Computed values

With TM, we obtain for Ta₆WMo in I4/mmm, no. 139 ((110) biaxial strain, ε = +0.5%) a D(E) averaged from about 0.2 eV below to about 0.2 eV above EF of 1.113 states/eV per atom. With MACE-MPA-0 (machine-learned potential), we obtain for ZrV₃Co₄Ge₄ in Pm, no. 6 a volume of 14 A^3/atom. Calculations on Mn₂CoN in P-6m2, no. 187 (in the Mn₂IrN lattice) with r²SCAN+rVV10 yield a D(E) averaged from about 0.2 eV below to about 0.2 eV above EF of 0.591 states/eV per atom, an average band velocity magnitude at EF of 2.038 10⁵ m/s, a near-EF spin polarization of -51.90 % and a largest single-site spin moment (m_max) of 2.816 μ_B. Calculations on Pb2ZnSnS4 in R-3m with TM yield a computed band gap of 0.0 eV. Calculations on BaSnScNbO6 in R3m with HSE06 (remark: doubtful) yield a hole effective mass mh* harmonically averaged over directions of 1.099 m0. With PET-OMat-S (machine-learned potential), we obtain for AgIn₄I₅ in R-3m, no. 166 a single-crystal elastic constant C11 of 12.94 GPa, a single-crystal elastic constant C12 of 19.09 GPa, a single-crystal elastic constant C13 of 14.65 GPa, a single-crystal elastic constant C33 of 23.82 GPa and a single-crystal elastic constant C44 of 7.13 GPa. With r²SCAN+D3(BJ), we obtain for CuInCl₄ in C2/m, no. 12 an electron effective mass of 0.56 m0. With PET-OMat-S (machine-learned potential), we obtain for CoPtNi₂Cu₄ in I4mm, no. 107 a volume of 12 A^3/atom. Calculations on Hf₆Bi₂P in P-62m, no. 189 with PBEsol (remark: doubtful: two programs disagree under PBEsol) yield a refractive index at 589 nm of 3.630. With MACE-MPA-0 (machine-learned potential), we obtain for Cu₂FeGeSe₄ in Pmn2₁, no. 31 (remark: not the ground state; without LO-TO splitting) a highest optical phonon frequency at Γ of 223 cm-1. Calculations on CdAl₂O₄ in P-42m, no. 111 with r2SCAN yield a single-crystal elastic constant C33 of 183.3 GPa, a single-crystal elastic constant C44 of 31.76 GPa and a polycrystalline Poisson's ratio ν (Hill average) of 0.345. With LDA, we obtain for BaSbAsO6 in P-31m (remark: doubtful) a hole effective mass mh* harmonically averaged over directions of 4.251 m0. Calculations on C₁₀H₄N₂S₂ in P-1, no. 2 ((010) biaxial strain, ε = -1%) with HSE06+D3 (remark: doubtful) yield an electron effective mass of 2.19 m0. Calculations on Pd₂AgCu₃ in P4/mmm, no. 123 with HSE06 yield a volume of 14 A^3/atom. Calculations on Co4Ga in I4/m (-3.6% biaxial strain in the (001) plane, other dimensions held) with PBEsol yield a D(E) averaged from about 0.2 eV below to about 0.2 eV above EF of 1.311 states/eV per atom, a near-EF spin polarization of -57.63 %, a largest single-site spin moment (m_max) of 1.199 μ_B, a magnetocrystalline anisotropy energy E_MCA (positive favors an easy axis) of 0.093 meV per atom, a magnetocrystalline anisotropy energy density (positive for an easy axis) of 1.487 MJ/m³ and an atomic orbital magnetic moment (most magnetic element) of 0.057 μ_B. With LDA, we obtain for NiO in Fm-3m, no. 225 ((001) biaxial strain, ε = +1.6%) (remark: not the ground state) a magnetic moment per atom of 0.0 μ_B/atom. Calculations on chalcopyrite CuGaS2 in I-42d with MS2 yield a computed smallest direct gap of 1.105 eV. Experimentally, it has a band gap of 2.38 eV (chalcopyrite, 298 K). Calculations on CoFe₃Ni₄ in P4/mmm, no. 123 (under +4.5% shear between [100] and [001]) with PBEsol yield a mean nearest-neighbour (NN) spacing of 2.434 Å, a min. Fe–1NN distance of 2.440 Å and a first-shell Fe bond distance (max.) of 2.544 Å. Calculations on Si₁₃C in Imm2, no. 44 (pressure: 20 GPa) with MEAM (force field) yield a volume of 16 A^3/atom. With PBEsol, we obtain for Fe₉Al₈In₄ in P1, no. 1 ((100) biaxial strain, ε = +2.25%) a D(E) averaged from about 0.4 eV below to about 0.4 eV above EF of 0.634 states/eV per atom, a near-EF spin polarization of -38.83 %, a largest single-site spin moment (m_max) of 2.138 μ_B, an E_strained − E_unstrained of 10.58 meV per atom and a direction-averaged in-plane stress σip (positive for tension) of 4.950 GPa. With r2SCAN, we obtain for La₂HfRh₄Ge₃ in P-4m2, no. 115 a ΔEf of -1.0 eV/atom. With HSE12s, we obtain for Sn4SSe3 in C2/m (-1.6% uniaxial strain along [001]) a computed band gap of 0.0 eV. Experiment gives unstrained Sn4SSe3 (alloy, Pnma) a band gap of 0.99 eV (77 K). Calculations on TaSn2S2Se4 in C2/m (+1.5% shear strain between [010] and [100]) with rev-vdW-DF2 yield a D(E) averaged from about 0.2 eV below to about 0.2 eV above EF of 0.244 states/eV per atom, an E_strained − E_unstrained of 0.346 meV per atom and a tangential stress of 0.305 GPa. With rVV10, we obtain for C₂H₆Br₅SeTa in Cmc2₁, no. 36 (remark: without LO-TO splitting) a highest optical phonon frequency at Γ of 3092 cm-1.